{"formula": "Al1 As3 Cs1 H5 O12", "sg": "Cc, #9", "xc": "r2SCAN", "first-order pressure coefficient of the electronic gap [meV/GPa]": 76.6, "calculated change in band gap per unit volumetric strain [eV]": -2.99, "calculated dE_g^dir/d ln V [eV]": -2.99, "bulk modulus −V(∂P/∂V) [GPa]": 39.0}
{"formula": "Nd1 O1 Sb1 Zn1", "sg": "P4/nmm, #129", "xc": "r2SCAN", "remark": "4f levels left out", "first-order pressure coefficient of the electronic gap [meV/GPa]": 0.2, "calculated change in band gap per unit volumetric strain [eV]": -0.01, "calculated dE_g^dir/d ln V [eV]": 0.09, "bulk modulus −V(∂P/∂V) [GPa]": 67.9}
{"formula": "Pt1 S2", "sg": "R3̄m, #166", "xc": "r²SCAN+rVV10", "first-order pressure coefficient of the electronic gap [meV/GPa]": -160, "calculated change in band gap per unit volumetric strain [eV]": 4.54, "calculated dE_g^dir/d ln V [eV]": 3.02, "bulk modulus −V(∂P/∂V) [GPa]": 28.4}
{"formula": "Cd1 Hg2 O6 S1", "sg": "P1̄, #2", "xc": "r2SCAN", "first-order pressure coefficient of the electronic gap [meV/GPa]": -9.9, "calculated change in band gap per unit volumetric strain [eV]": 0.56, "calculated dE_g^dir/d ln V [eV]": -0.82, "bulk modulus −V(∂P/∂V) [GPa]": 56.1}
{"formula": "39H-SiC", "sg": "P3m1, #156", "expt.": "SiC (3C, F-43m): pressure slope of the gap = -3.4 meV/GPa (reanalysed experimental data, absorption edge); SiC (zinc-blende (B3, 3C), F-43m): bulk modulus = 221 GPa (powder, 300 K, in situ synchrotron XRD)", "xc": "r2SCAN", "first-order pressure coefficient of the electronic gap [meV/GPa]": 0.2, "calculated change in band gap per unit volumetric strain [eV]": -0.04, "calculated dE_g^dir/d ln V [eV]": -0.30, "bulk modulus −V(∂P/∂V) [GPa]": 228}
{"formula": "C₂₆H₃₆N₄O₈Zn", "sg": "P1̄, #2", "xc": "r²SCAN+rVV10", "first-order pressure coefficient of the electronic gap [meV/GPa]": -202, "calculated change in band gap per unit volumetric strain [eV]": 2.20, "calculated dE_g^dir/d ln V [eV]": 1.93, "bulk modulus −V(∂P/∂V) [GPa]": 10.9}
{"formula": "La1 O4 P1", "sg": "P6₂22, #180", "expt.": "La1 O4 P1 (P21/c): bulk modulus = 117 GPa (polycrystal)", "xc": "r2SCAN", "first-order pressure coefficient of the electronic gap [meV/GPa]": 84.9, "calculated change in band gap per unit volumetric strain [eV]": -8.18, "calculated dE_g^dir/d ln V [eV]": -8.16, "bulk modulus −V(∂P/∂V) [GPa]": 96.4}
{"formula": "Cu1 Fe1 O7 V2", "sg": "C2, #5", "xc": "r²SCAN+U", "first-order pressure coefficient of the electronic gap [meV/GPa]": 2.6, "calculated change in band gap per unit volumetric strain [eV]": -0.28, "calculated dE_g^dir/d ln V [eV]": -0.33, "volume scaling exponent of the magnetic moment": -0.04, "bulk modulus −V(∂P/∂V) [GPa]": 109}
{"formula": "Au1 F5 Rh1", "sg": "C2/c, #15", "xc": "r2SCAN", "first-order pressure coefficient of the electronic gap [meV/GPa]": 18.6, "calculated change in band gap per unit volumetric strain [eV]": -0.61, "calculated dE_g^dir/d ln V [eV]": -0.89, "volume scaling exponent of the magnetic moment": -0.07, "bulk modulus −V(∂P/∂V) [GPa]": 32.9}
{"formula": "C14H11N5", "sg": "P-1", "xc": "r²SCAN+rVV10", "first-order pressure coefficient of the electronic gap [meV/GPa]": -122, "calculated change in band gap per unit volumetric strain [eV]": 1.53, "calculated dE_g^dir/d ln V [eV]": 1.35, "bulk modulus −V(∂P/∂V) [GPa]": 12.6}
{"formula": "C₇H₃Cl₂N", "sg": "C2/m, #12", "xc": "r²SCAN+rVV10", "first-order pressure coefficient of the electronic gap [meV/GPa]": -169, "calculated change in band gap per unit volumetric strain [eV]": 1.91, "calculated dE_g^dir/d ln V [eV]": 0.93, "bulk modulus −V(∂P/∂V) [GPa]": 11.3}
{"formula": "Cs2HgSiTe4", "sg": "I-42m", "xc": "r²SCAN+rVV10", "first-order pressure coefficient of the electronic gap [meV/GPa]": -109, "calculated change in band gap per unit volumetric strain [eV]": 2.11, "calculated dE_g^dir/d ln V [eV]": 1.38, "bulk modulus −V(∂P/∂V) [GPa]": 19.3}